Computed values

compound  symmetry  case  observed  method  result
In1 Te1  No. 194  -  In1 Te1 (Fm-3m): volume 29.22 Å³/atom (diffraction)  r2SCAN+D3(BJ)  average volume per atom 36.1 Å3/atom
Ta1 Ti1 W2  No. 10  Bi at the W position, dopant: Bi, 25%  -  PBE  electronic DOS in a window of about ±0.4 eV centered on the Fermi energy 0.828 states/eV per atom
Hg1 Mg3 S2 Te2(11-20) surface  No. 156  4.3 Å thick film  -  WC  ionization potential (IP) 5.93 eV
Cu2 Nb1 Ti1(110) surface  No. 99  6.6 Å thick film  -  PBEsol  calculated bandgap energy 0.00 eV